Sc2InBN4 (space group P3m1, #156) / PBE (remark: doubtful) / ⟨ε∞⟩: 7.390 / mean long-wavelength refractive index: 2.719
yttrium gallium nitride (YGaN2) (space group P3m1, #156) / PBE (remark: doubtful) / ⟨ε∞⟩: 7.528 / mean long-wavelength refractive index: 2.744
Cd2Zn3S4Se (space group R3m, #160) / PBEsol (remark: doubtful) / ⟨ε∞⟩: 6.467 / mean long-wavelength refractive index: 2.543
α-quartz SiO2 (space group P3221, #154) / PBE / ⟨ε∞⟩: 2.507 / mean long-wavelength refractive index: 1.583 / extraordinary minus ordinary refractive index: 0.011; vs measured: electronic permittivity 2.4 (α-quartz), refractive index 1.553 (quartz, at 589.3 nm, 293 K), size of the birefringence 0.009 (quartz, amethyst quartz)
Ga2BP3 (space group Imm2, #44) / PBEsol (remark: doubtful) / ⟨ε∞⟩: 10.86 / mean long-wavelength refractive index: 3.295
calcium sulfide (CaS) (space group Fm-3m, #225), constrained to the CaSe lattice / PBE / ⟨ε∞⟩: 4.788 / mean long-wavelength refractive index: 2.188 / extraordinary minus ordinary refractive index: 0.000
SnSiO4 (space group Cmmm, #65), (100)-plane biaxial strain: +1.6% / r2SCAN+D3(BJ) / ⟨ε∞⟩: 3.970
ScGa2AlN4 (space group P-42m) / LDA / ⟨ε∞⟩: 5.985
ScIn3N4 (space group P3m1) / LDA (remark: doubtful) / ⟨ε∞⟩: 9.001 / mean long-wavelength refractive index: 3.000
AlGa2N3 (space group Imm2) / r2SCAN / ⟨ε∞⟩: 5.009 / mean long-wavelength refractive index: 2.238
ScAlN2 (space group P4/mmm), -2% biaxial strain in the (001) plane / PBE (remark: doubtful) / ⟨ε∞⟩: 10.10
4H-ZnSe / PBEsol (remark: doubtful) / ⟨ε∞⟩: 7.351 / mean long-wavelength refractive index: 2.711; vs measured: ZnSe (F-43m): electronic permittivity 5.9, refractive index 2.4 (at 2500 nm)
3C-SiC (space group F-43m) / PBE+D3 / ⟨ε∞⟩: 6.983 / mean long-wavelength refractive index: 2.643 / extraordinary minus ordinary refractive index: 0.000; vs measured: electronic permittivity 6.38 (3C, infrared transmission), refractive index 2.65 (cubic, at 589 nm); SiC (moissanite, P63mc): size of the birefringence 0.043 (synthetic)
Th2N2Se (space group I4/mmm, #139), constrained to the Th2N2Te lattice / PBEsol / ⟨ε∞⟩: 8.745 / mean long-wavelength refractive index: 2.957
Li4PCl (space group R-3m, #166), (0001)-plane biaxial strain: -4.5% / PBE+D3(BJ) (remark: doubtful) / ⟨ε∞⟩: 4.817 / mean long-wavelength refractive index: 2.195
zinc-blende CdS (space group F-43m), -1.5% biaxial strain in the (001) plane / PBE (remark: doubtful) / ⟨ε∞⟩: 6.245 / mean long-wavelength refractive index: 2.499; vs measured: unstrained CdS (hawleyite, F-43m): refractive index 2.5 (at 589 nm); unstrained CdS (zincblende, F-43m): electronic permittivity 5.27
Cs2LiBiBr6 (space group Fm-3m), +1% uniaxial strain along [111] / PBEsol / ⟨ε∞⟩: 3.987 / mean long-wavelength refractive index: 1.997 / extraordinary minus ordinary refractive index: -0.002
TiSiC2 (space group P63mc), on the lattice of HfSiC2 / PBEsol (remark: doubtful) / ⟨ε∞⟩: 14.79 / mean long-wavelength refractive index: 3.845
zinc-blende GaN (space group F-43m, #216) / PBE / ⟨ε∞⟩: 6.190 / mean long-wavelength refractive index: 2.488 / extraordinary minus ordinary refractive index: 0.000; vs measured: electronic permittivity 5.35 (zinc blende, single crystal, 300 K), refractive index 2.398 (cubic, at 589 nm)
SrCaNCl (space group R3m, #160), +3.6% biaxial strain in (0001), no Poisson relaxation / r2SCAN / ⟨ε∞⟩: 4.232
HfTiO4 (space group Pmc21), +1.5% biaxial strain in the (100) plane / r2SCAN+D3(BJ)-ATM / ⟨ε∞⟩: 3.428 / mean long-wavelength refractive index: 1.851; vs measured: HfTiO4 (orthorhombic, Pbcn): refractive index 2.08 (film, at 550 nm, as deposited, XPS Hf:Ti 0.48:0.52)
rock-salt KH / PBE / ⟨ε∞⟩: 2.722 / mean long-wavelength refractive index: 1.650 / extraordinary minus ordinary refractive index: 0.000; vs measured: refractive index 1.453 (cubic, at 589 nm)
wurtzite CuI (space group P63mc), +0.8% uniaxial strain along [0001] / PBE (remark: doubtful) / ⟨ε∞⟩: 6.180 / mean long-wavelength refractive index: 2.486; vs measured: unstrained CuI (F-43m): electronic permittivity 4.84; unstrained CuI (marshite, F-43m): refractive index 2.345 (at 589 nm)
Ca3S2Se (space group P-6m2, #187) / LDA / ⟨ε∞⟩: 5.531 / mean long-wavelength refractive index: 2.352 / extraordinary minus ordinary refractive index: 0.066